Simulation summary

HSE predicts that MoIr3 in P63/mmc (+0.75% biaxial strain in the (0001) plane) has a mean density of states in a window of roughly ±0.2 eV centred on E_F of 0.418 states/eV per atom, an elastic strain energy of 3.991 meV per atom and a half-trace of the in-plane stress tensor (compression negative) of 5.830 GPa.

GGA-PBEsol predicts that Ge3C in #160 has an average volume per atom of 17.1 Å³/atom.

PET-OMAD-S (machine-learned potential) gives Sn3Bi2Se6 in P-31m a bulk modulus B of 40 GPa.

mBJ gives cubic antiperovskite Ca3GeO in Pm-3m (at 2 GPa) a calculated band gap of 0.31 eV. Measurements on Ca3GeO (Imma) at ambient pressure find a band gap of 0.8 eV (powder, diffuse reflectance).

M05-2X predicts that BaB2SiTe6 in #1 has a calculated direct band gap of 4.492 eV.

r²SCAN predicts that MgBe2SeS2 in #9 has a minimum optical phonon frequency ω_min at the Γ point (imaginary modes negative) of 95.17 1/cm.

PET-OMAD-S (machine-learned potential) gives CdZnSeTe in I212121 (at 8 GPa) (remark: without LO-TO splitting) a highest optical phonon frequency at Γ of 260 1/cm.

r²SCAN gives ScGe2 in Cmcm (-1% biaxial strain in the (001) plane) an a-axis length of 3.835 Å, a unit-cell edge length b of 14.88 Å, a unit-cell parameter c of 3.811 Å, a volumetric mass density of 5.811 g/cm3, an average nearest-neighbor distance of 2.677 Å and a min. Sc–1NN distance of 2.789 Å.

HSE gives Cs2TiSe3 in #63 (+2% isotropic strain within the (010) plane) (remark: without LO-TO splitting) a highest optical phonon frequency at Γ of 363 1/cm.

SevenNet-0 (machine-learned potential) gives fergusonite LaNbO4 in #15 (-1.6% uniaxial strain parallel to [001]) (remark: doubtful) an elastic strain energy of 0.621 meV per atom and a longitudinal stress in uniaxial tension (+) or compression (−) of -0.751 GPa.

PET-MAD-S 1.6 (machine-learned potential) predicts that AuAlS2 in #166 (remark: without LO-TO splitting) has a highest optical phonon frequency at Γ of 482 1/cm.

GGA-PBEsol predicts that B2 NiMn in #221 (+1.6% uniaxial strain parallel to [110]) has a magnetic moment of 2.15 μ_B/atom.